Simulation summary

MgZn2Al3 (space group Cmmm)
functional: r²SCAN
remark: without LO-TO splitting
highest optical phonon frequency at Γ: 319 cm^-1

bcc sulfur hexafluoride, P = 2 GPa
functional: PBEsol+D3(BJ)
remark: without LO-TO splitting
highest optical phonon frequency at Γ: 873 cm^-1

fluorite-type purple plague, -1% equibiaxial strain in (111)
functional: EAM (force field)
remark: without LO-TO splitting
highest optical phonon frequency at Γ: 197 cm^-1

monoclinic Ba2 Bi1 La1 O6 (space group C2/m), uniaxial [010] strain of -3%
functional: HSE12
remark: without LO-TO splitting
highest optical phonon frequency at Γ: 694 cm^-1

RbNiSbF6 (space group P3)
functional: GGA-PBEsol
remark: without LO-TO splitting
highest optical phonon frequency at Γ: 452 cm^-1

orthorhombic Al1 As3 In3 P1 (space group Pmm2), P = 4 GPa
functional: B3LYP
remark: without LO-TO splitting
highest optical phonon frequency at Γ: 392 cm^-1

orthorhombic ordered Cd₀.₇₅Zn₀.₂₅Te (space group Amm2), +3% axial strain along [100] at fixed cross-section
functional: bond-order (force field)
remark: without LO-TO splitting
highest optical phonon frequency at Γ: 213 cm^-1

tetragonal In4 Sc3 Ti1 (space group I4/mmm), using the LuSc₃In₄ cell parameters
functional: HSE
remark: without LO-TO splitting
highest optical phonon frequency at Γ: 216 cm^-1

YCu2Al3 (space group P6/mmm), +3% shear strain between [0001] and [11-20]
functional: GGA-PBEsol
remark: without LO-TO splitting
highest optical phonon frequency at Γ: 472 cm^-1

tetragonal ordered In₀.₄Al₀.₆P (space group I4̄m2), P = 1 GPa
functional: HSE
remark: without LO-TO splitting
highest optical phonon frequency at Γ: 468 cm^-1

monoclinic arsenic triselenide, uniaxial [001] strain of -1%
functional: r2SCAN+D3(BJ)
remark: without LO-TO splitting
highest optical phonon frequency at Γ: 285 cm^-1

orthorhombic Cd2 Pb1 S1 Te3 Zn1 (space group Amm2), using the Cd₂HgZnSTe₃ cell parameters
functional: r²SCAN
remark: without LO-TO splitting
highest optical phonon frequency at Γ: 250 cm^-1

CsGaTe2 (space group C2/c), on the lattice of CsGaSe2
functional: r²SCAN
remark: without LO-TO splitting
highest optical phonon frequency at Γ: 247 cm^-1

orthorhombic Al1 As2 Ga3 Sb2 (space group Fmm2)
functional: PET-OMat-S (machine-learned potential)
remark: without LO-TO splitting
highest optical phonon frequency at Γ: 316 cm^-1

L10 NiFe (space group P4/mmm), +1.5% equibiaxial strain in (110)
functional: DFT-LDA
remark: without LO-TO splitting
highest optical phonon frequency at Γ: 291 cm^-1

monoclinic Cd5 S5 Te1 Zn1 (space group Cm)
functional: GGA-PBEsol
remark: without LO-TO splitting
highest optical phonon frequency at Γ: 330 cm^-1

Hg2SnSiAs4 (space group I-4), +2% biaxial strain in the (001) plane
functional: GGA-PBEsol
remark: without LO-TO splitting
highest optical phonon frequency at Γ: 352 cm^-1

monoclinic Cu3 Ti2 (space group C2/m)
functional: GGA-PBEsol
remark: without LO-TO splitting
highest optical phonon frequency at Γ: 297 cm^-1

SrAgO2 (space group P4/mmm)
functional: MACE-MPA-0 (machine-learned potential)
remark: without LO-TO splitting
highest optical phonon frequency at Γ: 498 cm^-1

rhombohedral Ru3 Si4 W1 (space group R3), +2.25% [112̄0]/[11̄00] shear strain
functional: r²SCAN
remark: without LO-TO splitting
highest optical phonon frequency at Γ: 441 cm^-1

rhombohedral Ag3 Na3 Sb2 (space group R3̄m), +2% axial strain along [0001] at fixed cross-section
functional: r²SCAN
remark: without LO-TO splitting
highest optical phonon frequency at Γ: 215 cm^-1

MgCu2GeTe4 (space group I-42m), +1.5% biaxial strain in the (001) plane
functional: r²SCAN
remark: without LO-TO splitting
highest optical phonon frequency at Γ: 252 cm^-1

Fr2Tl2I3Br (space group Pm), -2% uniaxial strain along [001]
functional: HSE
remark: without LO-TO splitting
highest optical phonon frequency at Γ: 69 cm^-1

monoclinic Ag3 Hg2 (space group C2/m), using the Au₂Ag₃ cell parameters
functional: GGA-PBEsol
remark: without LO-TO splitting
highest optical phonon frequency at Γ: 165 cm^-1

LiVCoAl (space group F-43m), +1.2% biaxial strain in the (001) plane
functional: vdW-DF-cx
remark: without LO-TO splitting
highest optical phonon frequency at Γ: 507 cm^-1

monoclinic Al1 Au1 S2 (space group P2/c), uniaxial [001] strain of +0.75%
functional: GGA-PBEsol
remark: without LO-TO splitting
highest optical phonon frequency at Γ: 440 cm^-1

trigonal C4 Hf1 Nb1 Si2 (space group P3m1)
functional: r²SCAN
remark: without LO-TO splitting
highest optical phonon frequency at Γ: 817 cm^-1

wolframite-type nickel molybdate, -2% equibiaxial strain in (001)
functional: HSE
remark: not the ground state; without LO-TO splitting
highest optical phonon frequency at Γ: 913 cm^-1
experiment: unstrained NiMoO4 (P2/c): highest zone-centre phonon = 852 cm⁻¹ (polycrystal, 295 K, Raman spectroscopy)

D022 niobium trialuminide, uniaxial [100] strain of -0.5%
functional: HSE
remark: without LO-TO splitting
highest optical phonon frequency at Γ: 367 cm^-1

tetragonal As3 Y2 Zr1 (space group I4/mmm)
functional: GGA-PBEsol
remark: without LO-TO splitting
highest optical phonon frequency at Γ: 230 cm^-1

CsScCdCl6 (space group P312)
functional: HSE
remark: without LO-TO splitting
highest optical phonon frequency at Γ: 308 cm^-1

monoclinic Al1 Au2 In1 S2 Se2 (space group C2)
functional: HSE
remark: without LO-TO splitting
highest optical phonon frequency at Γ: 466 cm^-1